Within PBEsol+D3(BJ), In2Ga2GeO8 (C2/m) (-3% biaxial strain in the (001) plane) is found to have a calculated band gap of 1.84 eV.
Within PBEsol, Fe$_3$CoPd$_4$ (C2/m) is found to have a lattice constant a of 8.322 Å, a lattice constant b of 3.748 Å, a lattice constant c of 7.502 Å, a density of 10.37 g/cm³, a mean distance to the nearest neighbour of 2.625 Å and a β of the conventional cell of 116.8 °.
Within TASK, C$_2$H$_{12}$B$_2$N$_2$ (P2$_1$/c) (pressure: 2 GPa) is found to have a calculated smallest direct gap of 8.426 eV.
Within PBEsol, CdSnBi$_2$ (Fm$\bar{3}$m) is found to have a volume of 27.5 Å³/atom.
KNaCu$_2$S$_2$ (Cm) (Cm configuration, 64% heteroatomic pairs) was studied in PET-OMat-S (machine-learned potential), where its formation energy equals -0.67 eV/atom.
USbBi (P4/nmm) (+1.2% isotropic strain within the (001) plane) was studied in SCAN+rVV10, where its density of states within about 0.4 eV of the Fermi level equals 2.240 states/eV per atom and its largest spin moment on one atom equals 2.412 μB.
Within PET-OMat-S (machine-learned potential), Mn3Pd4 (C2/m) (remark: not the ground state) is found to have a volume of 15.2 Å³/atom.
CdSnAs$_2$ (cadmium tin diarsenide) (Amm2) was studied in HSE06 (remark: doubtful: it includes the strain energy of another functional's geometry), where its formation energy equals -0.13 eV/atom. In the lab, CdSnAs2 (I-42d) shows a formation enthalpy of -60.7 kJ/mol.
Within PET-OMat-S (machine-learned potential), Co$_2$Ge (dicobalt germanide) (Pnma) (uniaxial strain ε = +1.6% along [010]) is found to have a volume of 11.6 Å³/atom.
PuPd$_2$Si$_2$ (I4/mmm) (+2.4% isotropic strain within the (110) plane) was studied in PBEsol (remark: doubtful: the result may have an error that comes from the set-up or the analysis), where its largest spin moment on one atom equals 4.846 μB.
CoPt$_3$Al$_{12}$ (P4/mmm) was studied in PET-OMat-S (machine-learned potential), where its formation energy equals -0.42 eV/atom.
Within GFN1-xTB (tight binding), Ag$_2$ZnBr$_2$I$_2$ (P1) (remark: without LO-TO splitting) is found to have a highest zone-center phonon of 177 cm-1.
Ga$_2$TeSe (Ima2) (+3% biaxial (001) strain at constant perpendicular cell length) was studied in HSE06, where its calculated smallest direct gap equals 0.724 eV, its energy relative to the unstrained cell equals 8.763 meV/atom and its mean in-plane stress, positive in tension equals 1.716 GPa. Experiment gives GaTe0.5Se0.5 (alloy, monoclinic, C2/m) a band gap of 1.8 eV (nanostructure, photoluminescence).
Within BEEF-vdW, Ca$_5$Mg (C2/m) is found to have a volume of 39.4 Å³/atom.
Within r²SCAN, Sr4CaSnS6 (C2/m) (remark: doubtful) is found to have a hole mass (harmonic mean over directions) of 2.675 m_e.
Within r²SCAN+SOC, rock-salt germanium(II) telluride (remark: doubtful: the gap is so narrow that the bands may be crossed or inverted) is found to have a calculated band gap of 0.07 eV. In the lab, GeTe (R3m) shows an optical gap of 0.5 eV.